Computed values

nickel digermanide (NiGe2) (Cmce, no. 64)
functional: DFT (r2SCAN)
λ: 0.41
share of the total EPC constant due to the three lowest-frequency phonon branches: 19 %
superconducting critical temperature T_c: 0.33 K
anisotropic superconducting transition temperature: 0.37 K
critical temperature T_c estimated with McMillan's equation: 0.38 K
T_c^AD: 0.39 K

BaPdSn3 (I4mm)
functional: DFT (r2SCAN)
λ: 0.36
share of the total EPC constant due to the three lowest-frequency phonon branches: 30 %
superconducting critical temperature T_c: 0.00 K
anisotropic superconducting transition temperature: 0.00 K
γ (with electron-phonon mass enhancement): 5.4 mJ/(K² mol of formula units)
DOS at E_F summed over both spin channels: 0.34 per eV per atom

SrPtSi (P213)
functional: DFT (r2SCAN)
λ: 0.16
share of the total EPC constant due to the three lowest-frequency phonon branches: 17 %
superconducting critical temperature T_c: 0.00 K
anisotropic superconducting transition temperature: 0.00 K
γ (with electron-phonon mass enhancement): 1.4 mJ/(K² mol of formula units)
DOS at E_F summed over both spin channels: 0.17 per eV per atom

LaRh2Ga2 (P4/nmm)
functional: DFT (r2SCAN)
λ: 0.90
share of the total EPC constant due to the three lowest-frequency phonon branches: 57 %
superconducting critical temperature T_c: 3.5 K
anisotropic superconducting transition temperature: 3.8 K
critical temperature T_c estimated with McMillan's equation: 3.8 K
T_c^AD: 4.0 K
experiment: electron–phonon coupling constant = 0.641 (polycrystal, by McMillan's formula, McMillan formula)